{"compound": "rock-salt NaBr", "space_group": "Fm-3m", "system": "r2SCAN+rVV10 optimized structure", "method": "r²SCAN+rVV10 with independent particles and G0W0's gap, at 589 nm", "refractive index": 1.62, "birefringence": 0.000, "experiment": "refractive index 1.6412 (at 589.3 nm)"}
{"compound": "LiNb3O8", "space_group": "P21/c", "method": "r²SCANh", "remark": "of the electrons alone, at long wavelengths", "refractive index": 2.21, "birefringence": 0.0982}
{"compound": "CaSnSiO5", "space_group": "C2/c", "system": "on the r2SCAN+D4 structure", "method": "r2SCAN", "remark": "of the electrons alone, at long wavelengths", "refractive index": 1.79, "birefringence": 0.0478, "experiment": "refractive index 1.784 (malayaite, at 589 nm, single value given for biaxial mineral)"}
{"compound": "tetragonal KN3", "space_group": "I4/mcm", "method": "r²SCANh", "remark": "of the electrons alone, at long wavelengths", "refractive index": 1.56, "birefringence": 0.219, "experiment": "size of the birefringence 0.14 (at 589 nm, approximate value)"}
{"compound": "BN", "space_group": "F-43m", "method": "HSEsol", "remark": "of the electrons alone, at long wavelengths", "refractive index": 2.10, "birefringence": 0.000, "experiment": "refractive index 2.117 (zincblende, visible range); BN (hexagonal layered (hBN), P63/mmc): size of the birefringence 0.9 (single crystal, at 250 nm, optically negative, imaging spectroscopic ellipsometry)"}
{"compound": "K2Mo3O10", "space_group": "C2/c", "method": "r²SCANh", "remark": "of the electrons alone, at long wavelengths", "refractive index": 1.74, "birefringence": 0.0798}
{"compound": "orthorhombic CuGeO3", "space_group": "Pmma", "method": "HSE06", "remark": "of the electrons alone, at long wavelengths", "refractive index": 1.78, "birefringence": 0.203}
{"compound": "BaNd2ZnO5", "space_group": "I4/mcm", "method": "PBE+D3", "remark": "of the electrons alone, at long wavelengths", "refractive index": 2.19, "birefringence": 0.0206}